Within r²SCAN, NiGe (space group I4/mmm, no. 139) is found to have a volume of 13.8 Å³/atom. When NiGe (Pnma) is measured, the volume is 13.40 Å³/atom (diffraction). cubic BaNbO3 was studied in vdW-DF-cx, where its volume equals 13.7 Å³/atom. As measured, BaNbO3 (Pm-3m) has a volume of 13.18 Å³/atom (diffraction). Within r2SCAN+rVV10, ZrNbGaC (space group P3m1, no. 156) (ordered P3m1 structure with 33% unlike-atom pairs) is found to have a volume of 15.5 Å³/atom. Co2NiCu (space group P4mm, no. 99) was studied in LDA, where its N(E) within ~0.2 eV of EF equals 1.024 states/eV per atom, its average electron speed at the Fermi level equals 2.878 10⁵ m/s, its spin polarization near EF equals -59.02 %, its largest atomic spin magnetic moment equals 1.523 μB, its MCA energy (positive for easy-axis anisotropy) equals -0.019 meV/atom and its magnetocrystalline anisotropy constant K (K > 0 for an easy axis) equals -0.292 MJ/m³. Within HSE06, InGa4AlN6 (space group P3) (-1% uniaxial strain along [0001]) is found to have a reflectance (589 nm) of 15.29 %, a real part of the complex refractive index at 589 nm of 2.284, a 589 nm extinction coefficient of 0.000, a real part of the complex refractive index at 193 nm of 2.759 and a 193 nm extinction coefficient of 0.781. Fe6InSb (space group P4/mmm, no. 123) (biaxially strained by +3.6% in the (001) plane) was studied in HSE12 (remark: doubtful), where its volume equals 15.1 Å³/atom. Within HSE06, Sn5SSe3Te (space group I4mm, no. 107) (1.5 GPa) (remark: doubtful: the gap is so narrow that the bands may be crossed or inverted) is found to have a calculated minimum vertical band gap of 0.159 eV. Within OFR2, MoCo4Al5 (space group P4/mmm, no. 123) is found to have a calculated energy band gap of 0.00 eV. Within r²SCAN, SrAu3Ga (space group I4mm, no. 107) (remark: doubtful: it relaxed to a cell whose proportions differ from the given one's by over 8%) is found to have a volume of 22.3 Å³/atom. V2WO8 (space group Cmm2, no. 35) (biaxially strained by -1% in the (001) plane) was studied in r²SCAN, where its harmonic mean of the directional hole effective masses equals 1.852 m0, its strain energy per atom equals 3.135 meV/atom and its ⟨σ∥⟩ (tension positive) equals -3.807 GPa. Within MACE-MPA-0 (machine-learned potential), Cu6AlGaPtO8 (space group F-43m) is found to have a volume of 12.8 Å³/atom. NbSe2 (space group P6_3mc, no. 186) was studied in r2SCAN+D3(BJ), where its unit-cell edge length a equals 3.461 Å, its unit cell dimension c equals 25.21 Å, its mass density equals 6.372 g/cm3, its average nearest-neighbor distance ⟨dNN⟩ equals 2.595 Å, its shortest bond length from Nb to its first coordination sphere equals 2.591 Å and its longest Nb–neighbour distance in the first coordination sphere equals 2.601 Å. In the lab, NbSe2 (P63/mmc) shows a density of 6.3 g/cm³. K2In2S3Te (space group C2, no. 5) (biaxially strained by -1% in the (010) plane) was studied in r²SCAN, where its strain energy per atom equals 0.919 meV/atom and its ⟨σ∥⟩ (tension positive) equals -0.426 GPa. Within r²SCAN, NaLi2AgI4 (space group Ama2) is found to have an electron effective mass of 0.31 m0. Within PBEsol, Rh4AuMg3 (space group I41/amd) (at 10 GPa) is found to have a calculated energy band gap of 0.00 eV. Within rev-vdW-DF2, C4H12Br6O4Ta2 (space group P-1, no. 2) is found to have a calculated minimum vertical band gap of 2.535 eV. Y8P4TeSe3 (space group Imm2) (at 1 GPa) was studied in r²SCAN, where its longest P–neighbour distance in the first coordination sphere equals 2.789 Å and its volumetric strain equals -1.168 %. TiNi5 (space group Cmmm, no. 65) (biaxially strained by +0.75% in the (001) plane) was studied in r2SCAN+rVV10, where its N(E) within ~0.2 eV of EF equals 1.034 states/eV per atom, its strain energy per atom equals 0.955 meV/atom and its ⟨σ∥⟩ (tension positive) equals 1.841 GPa. Zr6CuAuAl4 (space group I4/mmm, no. 139) was studied in PBEsol, where its heat of formation equals -0.44 eV atom⁻¹. IrPt2PdSi4 (space group Pm, no. 6) (biaxially strained by -1% in the (010) plane) was studied in r²SCAN, where its unit-cell edge length a equals 5.453 Å, its lattice constant b equals 3.605 Å, its unit cell dimension c equals 5.965 Å, its mass density equals 11.35 g/cm3, its average nearest-neighbor distance ⟨dNN⟩ equals 2.408 Å and its shortest bond length from Pt to its first coordination sphere equals 2.404 Å. MnIr2 (space group C2/m, no. 12) was studied in r²SCAN (remark: not the ground state; doubtful), where its ⟨dNN⟩ (Mn site, 12-fold coordination) equals 2.617 Å. Hf2VS6 (space group R-3, no. 148) (2 GPa) was studied in r2SCAN+D3(BJ), where its real part of the complex refractive index at 589 nm equals 3.438, its real part of the complex refractive index at 193 nm equals 2.098 and its 193 nm extinction coefficient equals 1.496. BaSrLa2N2O2 (space group R3m, no. 160) (ordered R3m structure with 30% unlike-atom pairs) was studied in PBEsol, where its relative energy vs. the R3m ordering with 40% heteroatomic pairs equals 44.34 meV/atom. Within LDA, C23H12F3NO6Se4 (space group P-1, no. 2) is found to have a harmonic mean of the directional hole effective masses of 3.150 m0.